Simulation summary

With B3LYP, we obtain for Co3Al2Si3O12 (space group Ia-3d) a bulk modulus of 162 GPa.
Calculations on Tl2SeO4 (space group Pnma) with LDA (remark: it relaxed far from the starting structure) yield a bulk modulus of 39 GPa.
With vdW-DF-cx, we obtain for Zr2SnC MAX phase a bulk modulus of 141 GPa.
With r²SCAN+rVV10, we obtain for AlB2-type ZrB2 a bulk modulus of 246 GPa. As measured, it has a bulk modulus of 218 GPa.
Calculations on delta-MoN (space group P63mc) with GGA-PBEsol yield a bulk modulus of 367 GPa. Experimentally, it has a bulk modulus of 335 GPa (hexagonal delta, powder, synchrotron XRD in diamond-anvil cell).
With HSE06+D3, we obtain for hauerite (MnS2) (space group Pa-3) (remark: D3 may have made this false) a bulk modulus of 73 GPa. As measured, it has a bulk modulus of 76 GPa (hauerite, static compression).
With RPA, we obtain for crocoite (PbCrO4) (on the r2SCAN structure) a bulk modulus of 54 GPa. When it is measured, the bulk modulus is 57 GPa (powder, 295 K, X-ray diffraction in a diamond cell).
With optB86b-vdW, Reuss's bound, as under hydrostatic pressure, we obtain for buetschliite (K2Ca(CO3)2) a bulk modulus of 48 GPa. As measured, it has a bulk modulus of 46.9 GPa (single crystal, 295 K, single-crystal and powder synchrotron XRD in a diamond anvil cell).